First-principles data

| Formula | Space group | System | Theory | Remark | Result | experiment |
|---|---|---|---|---|---|---|
| FeMnSSe | R3m | -1.2% biaxial strain in the (10-10) plane | DFT-PBEsol | - | magnetization M 1.2 μB/atom | - |
| brannerite-type thorium titanate | - | uniaxial [001] strain of +1% | HSE03 | - | theoretical minimum vertical band gap 4.691 eV | - |
| Ti3V2CN4 | R3m | pressure: 12 GPa | DFT-r2SCAN | - | near-Fermi-level density of states (DOS, window half-width ≈ 0.2 eV) 0.451 states/eV per atom | - |
| CoCl2 (cobalt(II) chloride) | C2/m | lattice fixed to that of MnCl2 | rev-vdW-DF2 | - | ⟨d_NN⟩ 2.456 angstrom; average distance from the Co site to its 6 nearest neighbors 2.456 angstrom | - |
| chromium vanadium telluride Cr2VTe4 | C2/m | -1% (001) biaxial strain | DFT (LDA) | - | near-Fermi-level density of states (DOS, window half-width ≈ 0.2 eV) 0.634 states/eV per atom; DOS spin polarization near E_F 33.83 %; largest single-site spin moment (m_max) 2.867 μB | - |
| magnesium iron oxide MgFeO2 | R-3m | uniaxial [1-100] strain of +2% | DFT-PBE | - | mean lateral strain ε_lat -0.531 % | - |
| TiSn2SiO8 | Cmm2 | - | DFT-r2SCAN | doubtful: it includes the strain energy of another functional's geometry | formation energy from the elements -2.5 eV atom⁻¹ | - |
| Ba2SrTi3O9 | Pm | - | r2SCAN+rVV10 | doubtful | directionally averaged hole effective mass (harmonic mean) 1.280 m0 | - |
| cobalt zinc chromium oxide CoZnCr4O8 | F-43m | - | LDA+U | - | magnetization M 1.1 μB/atom | - |
| W2Mo2S7Se | P3m1 | +2% biaxial strain in the (0001) plane | GFN1-xTB (tight binding) | doubtful: it relaxed to a cell whose proportions differ from the given one's by over 8% | mean atomic volume 18 Å3/atom | - |
| zirconium titanium tantalum nitride ZrTiTaN3 | P-3m1 | ordering with P-3m1 symmetry, 33% of pairs unlike | PET-MAD-S 1.6 (machine-learned potential) | - | formation energy from the elements -1.6 eV atom⁻¹ | - |
| rock-salt potassium fluoride | - | - | DFT-PBEsol | - | mean atomic volume 19 Å3/atom | volume 19.11 Å³/atom (diffraction) |
| yttrium scandium gallium nitride YSc2GaN4 | I4/mmm | - | DFT-PBEsol | - | directionally averaged hole effective mass (harmonic mean) 0.405 m0 | - |
| Mn-Fe-Pd-Ni compound MnFe2Pd4Ni5 | Pmm2 | -1.2% (100) biaxial strain | DFT-PBEsol | - | magnetization M 1.2 μB/atom | - |
| zirconium molybdenum sulfide ZrMoS4 | P-6m2 | +1.5% [11-20] uniaxial strain, lateral dimensions fixed | DFT-r2SCAN | - | theoretical bandgap energy 0.0 eV | - |
| WMoN2 | Pmm2 | -2% uniaxial strain along [100] | DFT-r2SCAN | - | unit-cell parameter a 2.802 angstrom; cell parameter along the b axis 2.889 angstrom; lattice constant c 4.982 angstrom; density 12.68 g/cm³; ⟨d_NN⟩ 2.168 angstrom; minimum first-shell distance around N 2.158 angstrom | - |
| hafnium zirconium nitride HfZrN2 | P4/mmm | pressure: 9 GPa | RPBE | - | mean atomic volume 12 Å3/atom | - |
| Ru-Rh-Ni compound Ru2RhNi | P3m1 | - | PET-OMat-S (machine-learned potential) | - | stiffness matrix element C44 92.54 GPa; VRH Poisson's ratio 0.297; longitudinal wave velocity of the polycrystalline aggregate 5.974 km s⁻¹; transverse sound velocity v_t of the polycrystalline aggregate 3.210 km s⁻¹; Θ_D (elastic) 451.1 K | - |
| sodium manganese vanadium oxide Na2Mn3VO8 | R-3m | - | DFT-PBEsol | - | near-Fermi-level density of states (DOS, window half-width ≈ 0.4 eV) 0.505 states/eV per atom; DOS spin polarization near E_F 3.02 %; largest single-site spin moment (m_max) 2.714 μB | - |
| ScAlO3 (scandium aluminate) | R3c | +3% (0001) biaxial strain | DFT-PBE | - | lattice strain perpendicular to the (0001) planes -2.045 % | - |
| magnesium zinc hafnium oxide MgZnHf2O6 | R3 | -2.4% biaxial (0001) strain at constant perpendicular cell length | PET-OMAD-S (machine-learned potential) | - | strain energy per atom 19.51 meV per atom; mean in-plane stress (negative in compression) -12.01 GPa | - |
| cristobalite-type boron phosphate | - | - | HSE06@PBE | - | theoretical bandgap energy 9.4 eV | - |
| W4Se3Te5 | Pm | - | r2SCAN+D3(BJ) | - | minimum first-shell distance around W 2.528 angstrom; distance from tungsten to the furthest atom in its first coordination sphere 2.842 angstrom | - |
| Cs2Sc2SO3 | R-3m | - | PW91 | - | conduction-band effective mass 0.41 m0 | - |